{"formula": "γ-CuTi-type AgZr", "xc": "PBE+SOC", "calculated energy gap [eV]": 0.0}
{"formula": "W3NbSe8", "sg": "Imm2", "case": "+2% biaxial strain parallel to (010)", "xc": "PBE+D3(BJ)", "cell length a [Å]": 3.384, "lattice constant b [Å]": 25.14, "lattice parameter c [Å]": 5.860, "calculated density [g/cm3]": 8.502, "mean nearest-neighbour distance [Å]": 2.554, "shortest bond length from Se to its first coordination sphere [Å]": 2.542}
{"formula": "WTiO5", "sg": "Amm2", "xc": "CHGNet 0.3.0 (machine-learned potential)", "atomic volume [Å3/atom]": 13}
{"formula": "Ga2Ni9Sm", "sg": "R-3m", "xc": "PBE", "atomic volume [Å3/atom]": 13}
{"formula": "InMnNi2", "sg": "P4/mmm", "xc": "PBEsol", "remark": "doubtful: it includes the strain energy of another functional's geometry", "ΔE relative to the Fm-3m configuration [meV per atom]": 27.18}
{"formula": "GaN", "sg": "P6_3/mmc", "xc": "GW (G0W0@LDA)", "calculated energy gap [eV]": 2.2, "measured": "GaN (wurtzite, P63mc): band gap = 3.51 eV (2 K)"}
{"formula": "Sn4Ni3Co3TeS3", "sg": "Cm", "case": "under uniaxial strain of -1.6% in the [010] direction", "xc": "PBEsol", "cell length a [Å]": 9.540, "lattice constant b [Å]": 5.278, "lattice parameter c [Å]": 9.356, "calculated density [g/cm3]": 7.853, "mean nearest-neighbour distance [Å]": 2.312, "shortest bond length from Sn to its first coordination sphere [Å]": 2.631}
{"formula": "NbPSe", "sg": "Immm", "case": "+2% uniaxial strain along [010]", "xc": "PBEsol", "longest P–neighbour distance in the first coordination sphere [Å]": 2.577, "mean lateral strain ε_lat [%]": -0.538}
{"formula": "Cd2SnF6", "sg": "Cmcm", "xc": "PET-MAD-S 1.6 (machine-learned potential)", "polycrystalline transverse sound velocity [km/s]": 2.131, "θD from the mean sound velocity [K]": 296.8}
{"formula": "AlScO3", "sg": "R32", "xc": "revPBE", "me* [m0]": 1.89}
{"formula": "NiRuW4", "sg": "R-3m", "xc": "PBEsol", "cell length a [Å]": 3.996, "lattice parameter c [Å]": 21.47, "calculated density [g/cm3]": 15.02, "mean nearest-neighbour distance [Å]": 2.492}
{"formula": "VAsCl", "sg": "Amm2", "case": "under uniaxial strain of -2.4% in the [001] direction", "xc": "PBE+D3(BJ)", "longest Cl–neighbour distance in the first coordination sphere [Å]": 2.391, "mean lateral strain ε_lat [%]": 1.130}
{"formula": "InNbO4", "sg": "I-4m2", "xc": "PBEsol", "stiffness matrix element C33 [GPa]": 177.2, "stiffness matrix element C44 [GPa]": 21.70, "polycrystalline Poisson's ratio ν (Hill average)": 0.397, "vL (polycrystal) [km/s]": 6.393, "polycrystalline transverse sound velocity [km/s]": 2.643, "θD from the mean sound velocity [K]": 370.2}
{"formula": "Pr2Ni17Si9", "sg": "Fmmm", "xc": "PBE", "formation energy per atom [eV/atom]": -0.6}
{"formula": "VZrC2", "sg": "C2/m", "case": "under uniaxial strain of +1.6% in the [100] direction, other dimensions fixed", "xc": "r²SCAN", "DOS near EF (about ±0.2 eV) [states/eV per atom]": 0.444, "strain-induced change in total energy [meV per atom]": 4.036, "uniaxial stress (tension positive) [GPa]": 7.306}
{"formula": "GaAlO3", "sg": "Cm", "case": "+1.5% uniaxial strain along [001]", "xc": "MACE-MPA-0 (machine-learned potential)", "atomic volume [Å3/atom]": 10}